{"compound": "L12 VPd3", "system": "under biaxial strain of +1% in the (001) plane", "method": "DFT (PBEsol)", "remark": "doubtful", "average Fermi velocity [10⁵ m/s]": 2.100}
{"compound": "In5P2As3", "space_group": "I-4m2", "method": "GFN1-xTB (tight binding)", "average volume per atom [A^3/atom]": 27.4}
{"compound": "C6H14Fe2N4O4S2", "space_group": "P-1", "method": "HISS", "calculated direct gap Eg,dir [eV]": 2.792, "hole eff. mass (directional harmonic avg.) [m0]": 4.432}
{"compound": "Nd2Co2Al", "space_group": "Immm", "system": "P = 5 GPa", "method": "SOGGA", "remark": "doubtful", "spin polarization P close to the Fermi level [%]": 76.63, "maximum spin magnetic moment on a single atom [μB]": 2.978}
{"compound": "WVS2Te2", "space_group": "P-6m2", "system": "ferromagnetic (0001) planes stacked antiferromagnetically", "method": "rev-vdW-DF2", "average volume per atom [A^3/atom]": 20.7}
{"compound": "SrCaPd2Al4Si2", "space_group": "C2", "system": "under biaxial strain of +2.4% in the (100) plane", "method": "DFT (PBEsol)", "remark": "doubtful", "E_strained − E_unstrained [meV per atom]": 9.665}
{"compound": "CH4N2Se", "space_group": "P21212", "system": "P = 1 GPa", "method": "DFT (LDA)", "calculated energy band gap [eV]": 2.36}
{"compound": "WSSe", "space_group": "P3m1", "system": "P3m1-ordered, unlike-pair fraction 33%", "method": "RPA@r²SCAN", "energy difference ΔE with respect to the P3m1 arrangement having 13% dissimilar-atom pairs [meV per atom]": -1.201}
{"compound": "α-silver gallium oxide", "space_group": "R-3m", "method": "r²SCAN+D3(BJ)", "calculated direct gap Eg,dir [eV]": 2.345, "observed": "AgGaO2 (Pna21): band gap = 2.19 eV (powder)"}
{"compound": "PtS2O8", "space_group": "C2/m", "method": "r²SCAN+rVV10", "average volume per atom [A^3/atom]": 12.6}
{"compound": "Ti4PAsSb2", "space_group": "P2/m", "method": "DFT (PBEsol)", "average volume per atom [A^3/atom]": 18.3}
{"compound": "V2Se5", "space_group": "Pmmn", "method": "r²SCAN+D3(BJ)", "lattice parameter along the a axis [Å]": 4.446, "length of lattice vector b [Å]": 14.59, "unit cell dimension c [Å]": 6.107, "D_calc [g/cc]": 4.165, "mean nearest-neighbour distance [Å]": 2.256}
{"compound": "ZrTi3S8", "space_group": "P2/m", "method": "HSE06+D3", "calculated energy band gap [eV]": 0.80}
{"compound": "HfTi5C4", "space_group": "P3m1", "method": "MS-PBEl", "D(E) averaged from about 0.2 eV below to about 0.2 eV above EF [states/eV per atom]": 0.297}
{"compound": "YO2", "space_group": "I41/amd", "method": "DFT (LDA)", "remark": "doubtful: it includes the strain energy of another functional's geometry", "heat of formation [eV atom⁻¹]": -2.77}
{"compound": "praseodymium(III) oxide", "space_group": "P-3m1", "system": "under biaxial strain of -2.4% in the (11-20) plane", "method": "MACE-MPA-0 (machine-learned potential)", "average volume per atom [A^3/atom]": 15.7, "observed": "unstrained Pr2O3 (P321): volume = 15.40 Å³/atom (diffraction)"}